Calculated properties

When a two-dimensional crystal of monoclinic Br6 Cu1 Ru1 (space group C2/m) (2 layers) is calculated with mBEEF, the E_vac − E_VBM is 6.85 eV.
We ran PBEsol on rhombohedral ordered In0.2Ga0.8P (space group R3m) and found that its calculated lowest direct bandgap is 1.101 eV.
We ran HSE06 on a neutral Cs vacancy defect in tetragonal Cl5 Cs2 Nb1 O1 (space group I4mm) (36-atom cell) and found that its calculated width of the largest electronic gap close to EF is 3.148 eV, its M_tot per cell is 1 Bohr magnetons and its largest on-site spin moment is 0.252 Bohr magnetons.
When tetragonal B1 P1 Si2 (space group I-42d) is calculated with SevenNet-l3i5 (machine-learned potential), the Hill shear modulus is 46.45 GPa, the isotropic Young's modulus in the Voigt–Reuss–Hill (VRH) scheme is 120.4 GPa, the elastic stiffness c11 is 146.6 GPa, the elastic stiffness c12 is 76.69 GPa, the elastic stiffness c13 is 75.26 GPa and the elastic stiffness c33 is 138.9 GPa.
When a neutral H interstitial in monoclinic Al1 In3 P3 Sb1 (space group Cm) (32-atom cell, from the pure elements) is calculated with PET-MAD-S 1.6 (machine-learned potential), the ΔEf is 0.87 eV.
When a rhombohedral Co1 Ge2 Pd1 Si2(11-20) slab (space group R3m) (4.0 Å film) is calculated with HSEsol, the density of states within about 0.2 eV of the Fermi energy is 0.258 states/eV per atom.
We ran vdW-DF3-opt2 on an orthorhombic Rh1 Ti7(100) slab (space group Immm) (4.6 Å film) and found that its workfunction is 3.84 eV.
When Hf-site Zr (site 3 of 3) in trigonal C4 Hf5 N2 Ta1 (space group P-3m1) (1 in 15) is calculated with r²SCAN+D3(BJ)-ATM, the density of states within about 0.4 eV of the Fermi energy is 0.178 states/eV per atom.
As measured, SnO2 (Pbcn) has a band gap of 3.74 eV (film, optical transmission). We ran PBEsol on Sn-site Re in α-PbO2-type SnO2 (1 in 8) (remark: doubtful: the moment doesn't fit the electron count, so bands are partly filled on this k-mesh) and found that its calculated width of the largest electronic gap close to EF is 1.578 eV and its calculated energy of the lowest unoccupied state relative to the highest occupied state is 0.000 eV.
We ran PBEsol on a monoclinic O3 Sr1 V1(010) slab (space group P21/m) (5.9 Å film) and found that its largest on-site spin moment is 0.814 Bohr magnetons.
We ran r²SCAN+rVV10 on Bi-site Pb in tetragonal Bi1 P2 Sr4 (space group I-42d) (1 in 4) and found that its density of states within about 0.4 eV of the Fermi energy is 0.584 states/eV per atom.
We ran PBEsol on an orthorhombic Gd1 Rh1 Si1(110) slab (space group Pnma) (7.3 Å film) and found that its mean nearest-neighbor separation is 2.505 Å, its film thickness t from the outermost nuclear positions is 6.683 Å and its minimum interatomic distance is 2.310 Å.
When CsGaCl3 (space group P-1) is calculated with r2SCAN (remark: doubtful), the orientationally averaged effective hole mass (harmonic average) is 1.996 mₑ.
We ran r2SCAN on a full-Heusler MnCu2In(110) slab (6.5 Å film) and found that its magnetic moment per atom is 1.04 μB per atom.
We ran r2SCAN on an orthorhombic Ca3 Ir2 Zn3(001) slab (space group Cmcm) (14.8 Å film) and found that its mean nearest-neighbor separation is 2.657 Å, its film thickness t from the outermost nuclear positions is 13.73 Å and its minimum interatomic distance is 2.428 Å.
When a tetragonal Ni4 Si1(110) slab (space group I4/m) (15.3 Å film) is calculated with r²SCAN+rVV10, the workfunction is 4.55 eV.
When an orthorhombic ordered HgSe0.6Te0.4(100) slab (space group Imm2) (8.9 Å film) is calculated with PBEsol (remark: doubtful: the cells may differ in a second way, such as a distortion that only some of them made, so their differences needn't come from the stated change), the E_vac − E_VBM is 5.12 eV.
We ran PET-OMat-S (machine-learned potential) on Nb2TaW6 (space group C2/m) and found that its heat of formation is -0.06 eV/atom.
When a rhombohedral ordered BaSe0.5Te0.5(11-20) slab (space group R-3m) (4.8 Å film) is calculated with HSE06, the calculated VBM–CBM gap is 3.15 eV.
When Te-site Se (site 2 of 2) in tetragonal In4 Sb1 Te3 (space group I4/mmm) (1 in 12) is calculated with r2SCAN, the cell parameter a is 6.177 Å, the c is 12.27 Å, the average bond length at the dopant site (6 nearest neighbors) is 2.998 Å and the atomic volume change ΔΩ/Ω0 is -1.048 %.
We ran PBEsol on Bi-site As (site 1 of 3) in monoclinic Bi5 La6 Sb1 (space group C2/m) (1 in 15) and found that its density of states within about 0.4 eV of the Fermi energy is 0.223 states/eV per atom.
We ran HSE06 on the (001) surface of TiPd4 (space group I4/m) (7.7 Å film) and found that its calculated VBM–CBM gap is 0.00 eV.
We ran PBEsol on N-site O (site 2 of 3) in hexagonal Mo1 N6 Nb2 Zr3 (space group P-6m2) (16.7% O) and found that its density of states within about 0.4 eV of the Fermi energy is 0.399 states/eV per atom.
We ran BLYP on a tetragonal Ir2 Pd1 Si2(100) slab (space group P4/mbm) (14.0 Å film) (remark: doubtful: it includes the strain energy of another functional's geometry) and found that its surface energy is 1.49 J m⁻².
When a tetragonal CsAgCl2(100) slab (5.0 Å film) is calculated with r2SCAN, the surface energy is 0.19 J m⁻².
We ran LDA on Ge substituting for O (next to 2 Mg and 2 Mo) in Mg2Mo3O8 (space group P63mc) (1 in 16) (remark: doubtful: the cell's symmetry or starting geometry may have kept it from a lower structure) and found that its density of states within about 0.4 eV of the Fermi energy is 0.264 states/eV per atom.
We ran r2SCAN on a trirutile-type Li2GeF6(001) slab (8.8 Å film) and found that its surface energy is 0.36 J m⁻².
We ran r²SCAN+D3(BJ) on a monoclinic Fr1 Te2 V1(001) slab (space group C2/c) (8.5 Å film) and found that its largest on-site spin moment is 2.233 Bohr magnetons.
When monoclinic Pd7 Ta1 (space group C2/m) is calculated with r²SCAN+D3(BJ)-ATM+SOC, the density of states within about 0.4 eV of the Fermi energy is 0.541 states/eV per atom.
When an orthorhombic Hf1 In6 Ti5(001) slab (space group Immm) (19.0 Å film) is calculated with MVS, the density of states within about 0.2 eV of the Fermi energy is 0.894 states/eV per atom.
We ran rev-vdW-DF2 on Ge6SnTe8 (space group R-3) and found that its cell volume per atom is 30.2 Å^3/atom.
When a two-dimensional crystal of monoclinic F2 Ni1 S6 (space group C2/m) (1 layer) is calculated with HSE06 (remark: not the ground state; doubtful: the k-points may have missed a band edge, or a crossing of bands), the E_vac − E_CBM is 3.87 eV.